Simulation summary

HSE06 run on Pd3Ag4 (Immm) finished: calculated band gap = 0.00 eV
HSE06 run on Na2ScSbSe4 (P2/m) finished: calculated width of the largest electronic gap close to EF = 1.764 eV, calculated HOMO-LUMO gap = 1.764 eV
r²SCAN run on SnGeBi2Se5 (Cm) finished: lattice parameter a = 13.30 Å, lattice constant b = 5.871 Å, unit-cell edge length c = 9.390 Å
r2SCAN+rVV10 run on cubic barium metastannate (Pm-3m), Mo on the Sn site (Mo(Sn)), 1 in 7 (remark: doubtful: differences from other cells or methods may come from unequal k-meshes, smearings or other settings) finished: largest atomic spin magnetic moment = 1.223 μB
r²SCAN run on CrMn2Ni (P4/mmm) (remark: doubtful: the average over energy may be far from the value at the Fermi level itself, and can even change the other way) finished: spin polarisation in the vicinity of the Fermi level = -7.23 %
PET-OMAD-S (machine-learned potential) run on ordered BaSi0.5Ge0.5Te3 (P1) finished: volume per atom = 35.3 Å³ per atom
HSE12 run on NbRuGe (P-6m2), (11-20) facet, 10.6 Å film finished: work function Φ = 4.46 eV
r²SCAN run on ordered Ba0.5Ca0.5Te2 (P4/nbm), (100) facet, 10.3 Å film finished: electron affinity χ = 3.58 eV
GGA-PBEsol run on barium monosulfide (P6_3/mmc) finished: volume per atom = 31.1 Å³ per atom; vs experimental value: BaS (Fm-3m): volume = 32.58 Å³/atom (diffraction)
HSE06 run on CoAuIn3 (P3m1), neutral Co-on-In antisite (8-fold site), 30-atom cell, from the pure elements (remark: doubtful: it includes the strain energy of another functional's geometry) finished: formation energy = -1.69 eV
GGA-PBEsol run on ordered Mg0.25Zn0.75WO4 (P2), neutral Mg self-interstitial (Mg(i)), 24-atom cell finished: calculated width of the largest electronic gap close to EF = 2.947 eV, calculated HOMO-LUMO gap = 0.000 eV
GGA-PBEsol run on Pd5Ni (R32), (10-10) surface, 5.4 Å film finished: specific surface energy = 2.00 J m-2